1. orthorhombic PtNiGeSi [Pmc2₁]: MACE-MPA-0 (machine-learned potential) volume 14.5 Å3/atom
2. Ga5P2As3 [R3m]: PBEsol volume 21.6 Å3/atom
3. rhombohedral In₃Al₂PAs₄ [R3m]: SevenNet-0 (machine-learned potential) volume 26.3 Å3/atom
4. rhombohedral ScGaAl₂O₆ [R3]: MACE-MPA-0+D3(BJ) (machine-learned potential) volume 9.6 Å3/atom
5. FePtSi2 [P21]: PET-OMat-S (machine-learned potential) volume 12.6 Å3/atom
6. orthorhombic GeSiO₄ [C222₁]: PBEsol volume 14.6 Å3/atom
7. trigonal Ba₂ReGeO₆ [P3̄m1]: PBEsol volume 14.8 Å3/atom
8. corundum-type Lu₂S₃: r²SCAN volume 23.7 Å3/atom
9. monoclinic BaSr₂Ca₃Hg₄ [Pm]: PBE volume 32.4 Å3/atom
10. monoclinic BiSb₃Se₆ [Cm]: r2SCAN+D3(BJ) volume 27.6 Å3/atom
11. Bi2Te3 [R-3m]: PET-MAD-S 1.6+D3(BJ) (machine-learned potential) volume 35.0 Å3/atom [measured: volume = 33.87 Å³/atom (diffraction)]
12. triclinic MnReSb₈ [P1]: RPBE (remark: doubtful) volume 28.8 Å3/atom
13. trigonal Al₃GaTe₂SeS [P3m1]: PET-OMAD-S+D3(BJ) (machine-learned potential) volume 25.1 Å3/atom
14. bronze-phase TiO₂: rigid-ion Morse (force field) (remark: doubtful: it relaxed to a cell whose proportions differ from the given one's by over 8%) volume 12.3 Å3/atom [measured: TiO2 (P42/mnm): volume = 10.39 Å³/atom (300 K, diffraction)]
15. ferroelectric LiTaO3 [R3c]: PET-OMAD-S (machine-learned potential) volume 10.5 Å3/atom [measured: volume = 10.56 Å³/atom (diffraction)]
16. cuprite (Cu₂O): rigid-ion Morse (force field) volume 13.0 Å3/atom [measured: volume = 12.96 Å³/atom (diffraction)]